{"formula": "Al₂SeS", "sg": "Pmn2₁", "xc": "HSE06@PBE", "computed smallest direct gap [eV]": 2.479}
{"formula": "WMoO6", "sg": "Fm-3m", "case": "+2.4% biaxial strain in the (001) plane", "xc": "HSE06@PBE", "remark": "doubtful: the smearing may have much effect on the result", "computed smallest direct gap [eV]": 1.599}
{"formula": "ScMg2Se3F", "sg": "P-6m2", "xc": "HSE06 hybrid DFT", "computed smallest direct gap [eV]": 2.566}
{"formula": "cubic SnCsBr₃", "xc": "PBEsol+SOC", "computed smallest direct gap [eV]": 0.151}
{"formula": "La₂YLuO₆ (lanthanum yttrium lutetium oxide)", "sg": "P3m1", "xc": "DFT (PBEsol)", "computed smallest direct gap [eV]": 4.129}
{"formula": "RbCl (rubidium chloride)", "sg": "Pm3̄m", "case": "+1% biaxial strain in the (111) plane", "xc": "GW (G0W0 from PBE)", "computed smallest direct gap [eV]": 7.577, "measured": "unstrained RbCl (Fm-3m): band gap 8.5 eV"}
{"formula": "GeSi3O8", "sg": "C2/m", "xc": "HSE06@PBE", "computed smallest direct gap [eV]": 5.919}
{"formula": "HfZr₃S₈ (hafnium zirconium sulfide)", "sg": "P4̄m2", "xc": "GW (G0W0 from PBE)", "computed smallest direct gap [eV]": 1.504}
{"formula": "InGaO₃ (indium gallium oxide)", "sg": "R3c", "case": "+1.5% biaxial strain in the (11-20) plane", "xc": "DFT (PBE)", "computed smallest direct gap [eV]": 1.360, "measured": "unstrained InGaO3 (β-Ga2O3 type, C2/m): band gap 3.3 eV (approximate)"}
{"formula": "AlTaO₄ (aluminum tantalum oxide)", "sg": "C2/m", "xc": "HSE06@PBE", "computed smallest direct gap [eV]": 6.349}
{"formula": "tetragonal PbTiO3", "sg": "P4mm", "case": "-0.75% biaxial strain in the (100) plane", "xc": "GW (G0W0 from PBE)", "computed smallest direct gap [eV]": 3.894}
{"formula": "W₄S₅Se₃", "sg": "Cm", "case": "-0.5% uniaxial strain along [001]", "xc": "PBE+D3(BJ)", "computed smallest direct gap [eV]": 1.178}
{"formula": "GeSi₃C₃Sn", "sg": "Cm", "case": "+3% uniaxial strain along [100]", "xc": "r2SCAN meta-GGA", "computed smallest direct gap [eV]": 0.399}
{"formula": "In4S3Se3", "sg": "P2/m", "case": "+3% biaxial strain in the (001) plane, other dimensions held", "xc": "HSE06+D3(BJ)-ATM", "computed smallest direct gap [eV]": 1.041}
{"formula": "Ba₂TiSnO₆ (barium titanium tin oxide)", "sg": "P4/mmm", "case": "-2.25% biaxial strain in the (110) plane", "xc": "PW91", "computed smallest direct gap [eV]": 1.977}
{"formula": "RbO3Cl", "sg": "R3m", "case": "-0.8% uniaxial strain along [1-100]", "xc": "PBE+D3(BJ)", "computed smallest direct gap [eV]": 5.334}
{"formula": "CaAl2HfO6", "sg": "P4/mmm", "xc": "DFT (PBEsol)", "computed smallest direct gap [eV]": 2.855}
{"formula": "α-MoO₃", "xc": "HSE06@PBE", "computed smallest direct gap [eV]": 4.266, "measured": "MoO3 (orthorhombic alpha-MoO3, Pnma): smallest direct gap 3.2 eV (nanostructure, diffuse reflectance spectroscopy)"}
{"formula": "W₄S₃Se₄Te", "sg": "Cm", "case": "+1.6% uniaxial strain along [010]", "xc": "PBE0@PBE", "computed smallest direct gap [eV]": 2.298}
{"formula": "TaSbO5", "sg": "Pmc21", "xc": "r2SCAN meta-GGA", "computed smallest direct gap [eV]": 1.460}
{"formula": "SiGe", "sg": "P3m1", "xc": "r2SCAN meta-GGA", "computed smallest direct gap [eV]": 1.012}
{"formula": "SnSi₅C₆", "sg": "P3m1", "xc": "SCAN", "computed smallest direct gap [eV]": 2.719}
{"formula": "In₂GaAlO₆ (indium gallium aluminum oxide)", "sg": "R3", "xc": "HSE06@PBE", "computed smallest direct gap [eV]": 3.557}
{"formula": "TiWO5", "sg": "I4mm", "xc": "revPBE", "computed smallest direct gap [eV]": 0.668}